Crystal  Space group  Case  Theory  Result  measured
KSnAs  P6$_{3}$mc, #186  (10$\bar{1}$0)-plane biaxial strain: -2%  GW (G0W0 from PBEsol)  theoretical band gap 0.52 eV  unstrained KSnAs (P63mc): band gap = 0.65 eV (powder, diffuse reflectance)
ScGeBiTe$_{4}$  -  2D sheet, under an in-plane biaxial strain of +1.5%  HSE06  theoretical band gap 1.19 eV  -
Ti$_{4}$NiGaN$_{2}$  P$\bar{6}$m2, #187  under uniaxial strain of -1.5% in the [1$\bar{1}$00] direction  BLYP  near-Fermi-level density of states (DOS, window half-width ≈ 0.2 eV) 0.733 states/eV per atom  -
Bi$_{2}$Te$_{3}$  R$\bar{3}$m, #166  at a pressure of 2 GPa  r²SCAN  relative volume change -3.975 %  -
CrCo$_{2}$  Cmcm, #63  (001)-plane biaxial strain: +1%  r²SCAN+rVV10  near-Fermi-level density of states (DOS, window half-width ≈ 0.2 eV) 1.060 states/eV per atom; strain energy 3.837 meV per atom; average of the two in-plane principal stresses (tension taken as positive) 5.822 GPa  -
TaIrCo$_{4}$  F$\bar{4}$3m, #216  (001)-plane biaxial strain: -1.5%  r²SCAN  magnetic moment 1.23 Bohr magnetons per atom  -
CB$_{4}$Cl$_{6}$O  R3m, #160  at a pressure of 0.5 GPa  HSE06+D3  theoretical band gap 5.37 eV  -
Mg4Au3Sn  R-3m  -  SevenNet-l3i5 (machine-learned potential)  arithmetic mean of the Voigt and Reuss shear moduli 6.86 GPa; Young's modulus E in the Hill approximation 19.91 GPa; stiffness matrix element C11 86.40 GPa; stiffness matrix element C12 65.56 GPa; stiffness matrix element C13 55.91 GPa; stiffness matrix element C33 87.16 GPa  -
V$_{2}$Au  C2/m, #12  (100)-plane biaxial strain: +1%  HSE06  mean atomic volume 14.7 A^3/atom  -
In2Al2As3Sb  Fmm2  -  r²SCAN  directionally averaged hole effective mass (harmonic mean) 0.152 mₑ  -
delafossite CuInO$_{2}$  R$\bar{3}$m, #166  -  MACE-MPA-0 (machine-learned potential)  lowest zone-center optical phonon frequency (negative if imaginary) 112.0 cm⁻¹  -
UAl$_{2}$  Fd$\bar{3}$m, #227  uniaxial strain ∥ [001]: +3%, transverse dimensions constant  HISS  theoretical band gap 0.00 eV  unstrained UAl2 (Fd-3m): band gap = 0 eV (a metal, no gap)